Rb4Zr6BCl18 [No. 12]; r2SCAN+rVV10; average electron effective mass 50.00 m_0
C17H15BrO4 [No. 7]; r2SCAN+rVV10; number of electrons in occupied 4p states per Br atom 5.0; occupied Br 4p band center relative to the valence band maximum -2.54 eV
TbMn2Si2 [No. 139]; DFT-r2SCAN; R(450 nm) 44 %; R(550 nm) 48 %; R(633 nm) 50 %; R(650 nm) 51 %
Na2PbPuSe4 [No. 10]; r2SCAN+rVV10; number of electrons in occupied 6s states per Pb atom 1.9; occupied Pb 6s band center relative to the valence band maximum -6.69 eV; number of electrons in occupied 6p states per Pb atom 1.6; number of electrons in occupied 6d states per Pu atom 2.3; number of electrons in occupied 5f states per Pu atom 5.1; occupied Pu 5f band center relative to the valence band maximum -1.53 eV
MgN2I2 [No. 12]; r2SCAN+rVV10; m*h,a 1.3 m_0; hole mass along the b-axis 1.4 m_0
Sc2MgRuC [No. 123]; DFT-r2SCAN; zz component of the Sc electric-field-gradient tensor in its principal axis system -7.25 ×10²¹ V/m²; Sc quadrupolar asymmetry parameter ηQ 0.66; Sc quadrupolar coupling magnitude 38.6 MHz; highest Sc NQR frequency 7.89 MHz; zz component of the Mg electric-field-gradient tensor in its principal axis system -0.74 ×10²¹ V/m²; Mg quadrupolar asymmetry parameter ηQ 0.00
YbIrSi [Pnma]; DFT-r2SCAN; magnetization M 0.00 μB/atom
ScCrF5 [No. 14]; r2SCAN+U shifted to the HSE06 gap; refractive index approximately perpendicular to (001) at a wavelength of 589 nm 1.47; refractive index along the b axis at 589 nm 1.49; refractive index n at 8° from [100] (λ = 589 nm) 1.50
C12H12O7 [No. 2]; r2SCAN+rVV10; density of states effective mass for electrons 8.3 m_0; 300 K effective density of conduction-band states NC 6e+20 per cm³; energy offset of the second conduction band from the first 0.00 eV; effective mass (holes) 8.4 m_0; m*_DOS,h 6.0 m_0; effective density of states in the valence band at 300 K 3.7e+20 per cm³
LaSc4Ag5 [No. 123]; DFT-r2SCAN; number of electrons in occupied 5d states per La atom 2.5; DOS-weighted average of E − EF over occupied La 5d states -1.51 eV; number of electrons in occupied 4f states per La atom 0.2; DOS-weighted average of E − EF over occupied La 4f states -1.29 eV; number of electrons in occupied 3d states per Sc atom 1.8; DOS-weighted average of E − EF over occupied Sc 3d states -1.76 eV
elemental selenium [No. 12]; DFT-HSE06; computed direct gap Eg^dir 1.14 eV; computed band-gap energy (incl. SOC) 0.81 eV [experimental value: Se (P3121): band gap 1.85 eV (300 K); Se (P3221): smallest direct gap 1.95 eV (at an unstated temperature)]
Ba6TeSe2S3 [C2/m]; r2SCAN+rVV10 shifted to the HSE06 gap; refractive index n (λ → ∞) 2.19; high-frequency dielectric constant 4.79; refractive index at a wavelength of 589 nm 2.33; optical anisotropy Δn in the long-wavelength limit 0.004; birefringence value (Δn) at λ = 589 nm 0.007; threshold energy for direct absorption of 1 per micrometer 2.88 eV
Tl2CaP2O6 [No. 166]; r2SCAN shifted to the HSE06 gap; real part of the refractive index at 589 nm with the electric field perpendicular to c 1.98; n (E ∥ c, λ = 589 nm) 1.96
Nb10Ge6C [P-31m]; DFT-r2SCAN; hyperbolic bandwidth 0.00 eV; mean imaginary dielectric constant ε₂ due to interband transitions at wavelengths of 800 to 2500 nm 44
Nb6NiRu5 [No. 12]; DFT-r2SCAN; ΔEf -0.23 eV atom⁻¹
Cr2Pd3Pt3 [Pmmm]; DFT-r2SCAN; ΔEf -0.26 eV atom⁻¹